Computed values

With DFT-PBEsol, we obtain for B2 ScRu [Pm-3m, no. 221] (external pressure of 12 GPa) a unit-cell edge length a of 3.099 Å, a density of 8.145 g/cm3, an average nearest-neighbor distance ⟨d_NN⟩ of 2.684 Å, a shortest center-to-vertex distance in the Ru coordination polyhedron of 2.684 Å, a d_max from Ru to its first coordination shell of 2.684 Å and a (V − V_0)/V_0 of -6.451 %. Experimentally, ScRu (B2, Pm-3m) at ambient pressure has a density of 7.4 g/cm³. Experimentally, ScRu (Pm-3m) at ambient pressure has a = 3.203 Å (experimental lattice constant quoted from earlier work).
With DFT-PBE, we obtain for SnSi5C6 [P3m1, no. 156] a hole eff. mass (directional harmonic avg.) of 0.619 m0, a modulus of rigidity (Hill average) of 155.2 GPa, an E_VRH of 366.7 GPa, an elastic stiffness coefficient c11 of 417.1 GPa and an elastic stiffness coefficient c12 of 95.45 GPa.
With SevenNet-l3i5 (machine-learned potential), we obtain for Au2AgIn [P3m1, no. 156] (remark: without LO-TO splitting) an ω_max(Γ) of 142 cm^-1.
With DFT-PBE, we obtain for TaWTe4 [P-6m2] a N(E) within ~0.2 eV of E_F of 0.495 states/eV per atom.
With DFT-r2SCAN, we obtain for YInTaNbO8 [P2] a conduction-band effective mass of 1.81 m0.
With PBE+D3(BJ), we obtain for ZnSnO2 [P4/nmm, no. 129] a hole eff. mass (directional harmonic avg.) of 0.656 m0.
Calculations on Mn2PBr [P3m1, no. 156] with PET-OMat-S (machine-learned potential) (remark: not the ground state; doubtful: it relaxed to a cell whose proportions differ from the given one's by over 8%) yield a frequency of the lowest Γ-point optical mode (negative values denote imaginary frequencies) of 27.93 cm^-1.
With PBE+rVV10L, we obtain for Ni3N [P6322, no. 182] a mean atomic volume of 10 Å³ per atom.
Calculations on vacancy-ordered double perovskite Cs2HfI6 (+3% isotropic strain within the (110) plane) with DFT-PBE yield a calculated bandgap energy of 2.1 eV.
Calculations on VTaC2 [R-3m] (+2% biaxial strain in the (10-10) plane) with DFT-PBE yield a c-axis length of 15.19 Å, a density of 10.12 g/cm3, an average nearest-neighbor distance ⟨d_NN⟩ of 2.154 Å, a shortest center-to-vertex distance in the Ta coordination polyhedron of 2.206 Å, a d_max from Ta to its first coordination shell of 2.228 Å and a relative change in the (10-10) interplanar spacing of -1.107 %.
Calculations on Na2HgGeO4 [Pmm2, no. 25] (external pressure of 4.5 GPa) with SevenNet-0+D3(BJ) (machine-learned potential) yield a mean atomic volume of 12 Å³ per atom.
With DFT-PBEsol, we obtain for La4B2N5 [C2/m, no. 12] (uniaxial ε_[100] = +1.6%, ε_⊥ = 0) an average nearest-neighbor distance ⟨d_NN⟩ of 1.954 Å, a shortest center-to-vertex distance in the La coordination polyhedron of 2.449 Å and a d_max from La to its first coordination shell of 3.013 Å.
With vdW-DF-cx, we obtain for HfZrO4 [I-4m2, no. 119] (shear strain of +4.5% between the [110] and [001] directions) a strain-induced change in total energy of 1.909 meV per atom and a shear stress τ of 0.982 GPa.
With DFT-PBEsol, we obtain for ScTaNi2Ga2 [Pmc21] (on the lattice of ScTaPt2Ga2) a calculated bandgap energy of 0.0 eV.
Calculations on H2MnO2 [C2/m, no. 12] (+2% uniaxial strain parallel to [100]) with rev-vdW-DF2 yield a largest local spin magnetic moment μ_spin of 4.469 μB, a strain-induced change in total energy of 0.740 meV per atom and a uniaxial stress (+ tensile, − compressive) of 1.803 GPa. Experiment gives unstrained H2MnO2 (P-3m1) an ordered moment of 4.95 μB (powder, for Mn, low-temperature magnetic structure determination).
With DFT-PBEsol, we obtain for TaNb3O8 [Cmmm, no. 65] a mean atomic volume of 12 Å³ per atom.